Simulation summary

pyrite-type MnS2 by DFT-r2SCAN => bulk modulus 66 GPa [experimental value: bulk modulus = 65.9 GPa (pyrite, powder, 300 K, synchrotron XRD in diamond anvil cell)]
ZrNb2C2 in No. 166 by DFT-PBEsol => bulk modulus 228 GPa
YF3 in No. 221 by r²SCAN+rVV10 => bulk modulus 79 GPa
GdCoC in No. 131 by DFT-r2SCAN => bulk modulus 130 GPa
hexagonal CaAl2O4 by DFT-r2SCAN => bulk modulus 85 GPa
Fe3Zn4 in No. 176 by DFT-r2SCAN => bulk modulus 126 GPa
ZnGaAlO4 in No. 74 by DFT-r2SCAN => bulk modulus 204 GPa
Ca3Pd in No. 62 by DFT-r2SCAN => bulk modulus 29 GPa